Q: What does r2SCAN give for Li₂Ba₂AsBi in Amm2, no. 38?
A: The heat of formation is -1.10 eV/atom.

Q: What does PBEsol give for MoPdSi in Pnma, no. 62?
A: The volume is 14.1 Å³/atom.

Q: What does DD-PBE0 give for CS2 in Cmce (at 2 GPa)?
A: The calculated E_gap is 4.33 eV.

Q: What does r2SCAN give for Nb₄ZrSTe₉ in Cm, no. 8?
A: The calculated E_gap is 0.00 eV.

Task: estimate the PBEsol result for stannite Cu2CdSnS4 in I-42m (-0.5% uniaxial strain along [110]).
Answer: E_strain 0.146 meV atom⁻¹ and uniaxial stress (tension positive) -0.377 GPa

Q: What does LDA give for SiS2 in P63/mmc?
A: The volume is 17.1 Å³/atom.
Measurements on SiS2 (I-42d) find a volume of 21.34 Å³/atom (diffraction).

Q: What does r2SCAN+D3(BJ) give for C₄H₆N₄O₃Se₂ in P1̄, no. 2 ((100) biaxial strain, ε = -2.4%)?
A: The lattice parameter along the a axis is 5.565 Å, the lattice parameter b is 8.647 Å, the unit cell dimension c is 9.230 Å, the ρ is 2.538 g cm⁻³, the average nearest-neighbour interatomic distance is 1.259 Å and the shortest center-to-vertex distance in the O coordination polyhedron is 1.235 Å.

Task: estimate the LDA result for U₂Co₃Si in P6₃/mmc, no. 194.
Answer: volume 13.3 Å³/atom

Task: estimate the mBEEF result for Cs2PbCl5Br in I4mm.
Answer: heat of formation -1.55 eV/atom

Task: estimate the r2SCAN result for VRh in P4/mmm, no. 123 (at 3 GPa).
Answer: N(E) within ~0.2 eV of E_F 1.024 states/eV per atom and Fermi-surface average of v_F 4.602 10⁵ m/s

Q: What does r2SCAN give for TaNiGe in Pnma, no. 62?
A: The volume is 14.0 Å³/atom.

Task: estimate the PET-OMat-S (machine-learned potential) result for Mg₂Cd₃S₄Se in I4̄m2, no. 119.
Answer: minimum optical phonon frequency ω_min at the Γ point (imaginary modes negative) 44.26 cm⁻¹

Task: estimate the HSE06 result for AgBC4N4 in P-43m (+1.6% uniaxial strain along [001]).
Answer: calculated E_gap 6.05 eV

Q: What does mTASK give for O1-NiO₂ ([0001] axis strained by +3%, remaining dimensions unchanged)?
A: The average electron effective mass is 1.16 mₑ.

Q: What does PBEsol0 give for antiferrodistortive SrTiO₃ ((001) biaxial strain, ε = -2%)?
A: The calculated E_gap is 4.23 eV.
In the lab, unstrained SrTiO3 (perovskite, I4/mcm) shows a band gap of 3.22 eV (single crystal, 8 K, photoluminescence).

Task: estimate the r2SCAN result for Ga₂SiGeO₆ in P31m, no. 157.
Answer: volume 12.0 Å³/atom

Task: estimate the N12-SX result for Sn₂MnTe₄ in C2/m, no. 12 (↑↑↓).
Answer: largest single-site spin moment (m_max) 3.828 μ_B

Q: What does r2SCAN give for CrWPt₆ in P6̄m2, no. 187?
A: The bulk modulus B_0 is 268 GPa.

Task: estimate the r2SCAN result for FeCoSi in P6₃/mmc, no. 194.
Answer: lattice parameter along the a axis 3.949 Å, unit cell dimension c 4.927 Å, ρ 7.129 g cm⁻³ and average nearest-neighbour interatomic distance 2.341 Å

Task: estimate the PBEsol result for BaLaTi₂S₅ in P4/mmm, no. 123.
Answer: heat of formation -1.81 eV/atom

Q: What does HSE06 give for LuV₂ in P6/mmm, no. 191 (fixed UV₂ cell)?
A: The calculated E_gap is 0.00 eV.

Task: estimate the MACE-MPA-0 (machine-learned potential) result for Ni₅Sn₂ in P4/mmm, no. 123.
Answer: minimum optical phonon frequency ω_min at the Γ point (imaginary modes negative) 89.32 cm⁻¹

Task: estimate the PBEsol result for La₂TiAlSe₆ in Fm3̄m, no. 225.
Answer: heat of formation -1.21 eV/atom

Q: What does HSE06 give for AlGaS₃ in Pmm2, no. 25 (fixed AlGaSe₃ cell)?
A: The calculated E_gap is 2.59 eV.

Q: What does PET-OMAD-S (machine-learned potential) give for RbLiZnTe₂ in I4̄m2, no. 119 (fixed KLiZnTe₂ cell)?
A: The bulk modulus B_0 is 27 GPa.

Q: What does r2SCAN+rVV10 give for Ga₂P₂SnO₈ in P3̄, no. 147?
A: The heat of formation is -1.93 eV/atom.

Task: estimate the PBEsol result for gittinsite (CaZrSi₂O₇) (remark: doubtful).
Answer: average electron effective mass 2.27 mₑ

Q: What does HSE12 give for Cs3NaPd2H4 in Amm2?
A: The calculated E_gap is 1.11 eV.

Task: estimate the vdW-DF2 result for Sc₄PtNi₂Sn in R3̄m, no. 166.
Answer: volume 19.1 Å³/atom

Task: estimate the PET-OMat-S (machine-learned potential) result for Co3Ag4Cu in P2/m (+0.5% biaxial strain in the (001) plane).
Answer: volume 14.7 Å³/atom

Q: What does MGGAC give for Mg2SiO4 in P-3m1?
A: The strong-absorption edge at α = 10 × 10⁴ cm⁻¹ is 7.344 eV, the 589 nm reflectivity is 5.397 %, the 589 nm refractive index is 1.605, the k at 589 nm is 0.000, the 193 nm refractive index is 1.813 and the k at 193 nm is 0.009.
Experimentally, Mg2SiO4 (forsterite) has a refractive index of 1.65 (approximate mean index).

Task: estimate the r2SCAN result for In₂AlP₃ in Cmcm, no. 63.
Answer: N(E) within ~0.4 eV of E_F 0.402 states/eV per atom